First-principles data

[r2SCAN] MgMn2C (P63/mmc, no. 194): volume = 13 Å³ per atom
[r²SCAN+D4] As2TeSe2 (R-3m, no. 166): volume = 25 Å³ per atom
[r2SCAN] LuSc3O6 (R-3, no. 148): volume = 12 Å³ per atom
[r2SCAN] Sc2Be2C2S (P63/mmc): volume = 12 Å³ per atom
[r2SCAN] Mg3InN3 (P21/c): volume = 13 Å³ per atom
[r2SCAN] CaBi2SiO6 (P-1, no. 2): volume = 15 Å³ per atom
[r2SCAN] chalcopyrite-type ZGP: volume = 20 Å³ per atom; vs experiment: volume 20.05 Å³/atom (diffraction)
[r²SCAN+rVV10] CuHgPCl (P21/c, no. 14): volume = 21 Å³ per atom
[r2SCAN] IrSbP (Pbca): volume = 18 Å³ per atom
[r2SCAN] Ba3Ru2P4 (Fdd2, no. 43): volume = 27 Å³ per atom
[r²SCAN+rVV10] TcCCl7 (C2/m, no. 12): volume = 24 Å³ per atom
[rev-vdW-DF2] BiHfCl7 (Pmc21): volume = 29 Å³ per atom
[r²SCAN+rVV10] V2Au3P3 (P-62m, no. 189): volume = 16 Å³ per atom
[r2SCAN] RaBa4CaIn4NOF25 (Pm, no. 6): volume = 14 Å³ per atom
[r2SCAN] Hf3CdB4 (P-6m2, no. 187): volume = 13 Å³ per atom
[r2SCAN] Zn4CO (R3m, no. 160): volume = 15 Å³ per atom
[r²SCAN+U] RbFe5Ti5F36 (P2/m, no. 10): volume = 15 Å³ per atom
[HSE06] Ba2InV3O11 (P21/c, no. 14): volume = 15 Å³ per atom
[r2SCAN] BaNi2Cu2Au2ZnSn2 (Imm2, no. 44): volume = 19 Å³ per atom
[r2SCAN] TaV2C2 (R-3m, no. 166): volume = 11 Å³ per atom
[r2SCAN] Zr2CrAg (P4/n, no. 85): volume = 20 Å³ per atom
[r²SCAN+rVV10] GeSe (Cmcm): volume = 26 Å³ per atom; vs experiment: GeSe (Pnma): volume 22.91 Å³/atom (diffraction)
[HSE06+D3] zirconyl oxalate (ZrO(C2O4)) (C2/c, no. 15): volume = 13 Å³ per atom
[r²SCAN+rVV10] BaB2C2 (I4/mcm, no. 140): volume = 13 Å³ per atom